Computed values

We ran PBEsol on Ca2PdZn3 in No. 166 and found that its near-Fermi-level density of states (DOS, window half-width ≈ 0.2 eV) is 0.584 states/eV per atom, its Hill-averaged shear modulus GH is 30.67 GPa, its Young's modulus E in the Hill approximation is 80.00 GPa, its single-crystal elastic constant C11 is 103.2 GPa, its single-crystal elastic constant C12 is 47.87 GPa and its single-crystal elastic constant C13 is 47.73 GPa.
When Mg2HgZnS4 in P-4m2 is calculated with r2SCAN, the cell volume per atom is 22.7 Å^3/atom.
We ran r2SCAN on HfO2 in Pca21 (-1% biaxial strain in the (100) plane) (remark: without LO-TO splitting) and found that its top zone-centre optical mode is 753 cm-1. In the lab, unstrained HfO2 (monoclinic, P21/c) shows a highest zone-centre phonon of 774 cm⁻¹ (highest Raman-active mode, Raman spectroscopy).
We ran PBEsol on Li2Ga2Se3S in C2 and found that its hole effective mass (harmonic mean over directions) is 0.466 m_0, its Hill-averaged shear modulus GH is 18.20 GPa, its Young's modulus E in the Hill approximation is 47.49 GPa, its frequency of the highest optical mode at Γ in the computed cell is 372.1 cm-1, its formation energy referenced to the I-42d phases of LiGaS2 and LiGaSe2 is 2.313 meV per atom and its Poisson's ratio νH in the Hill approximation is 0.304.
When B1 titanium(IV) carbide (under uniaxial strain of +2% in the [111] direction) is calculated with PBEsol, the cell volume per atom is 10.0 Å^3/atom. In experiments on unstrained TiC (Fm-3m), the volume is 10.13 Å³/atom (diffraction).
When ordered Ge0.3Si0.7 in No. 44 is calculated with HSE06, the conduction-band effective mass is 0.26 m_0.
We ran PBEsol on Co2PdSn4 in No. 166 (biaxial ε∥ = +0.75%, (0001) plane) and found that its lowest ω_opt(Γ) (< 0 if imaginary) is 91.53 cm-1.
When V2AlC in R-3m is calculated with r2SCAN+rVV10, the near-Fermi-level density of states (DOS, window half-width ≈ 0.2 eV) is 0.873 states/eV per atom, the Fermi-surface average of vF is 2.467 10⁵ m/s and the ΔE (vs. P63/mmc phase) is 101.6 meV per atom.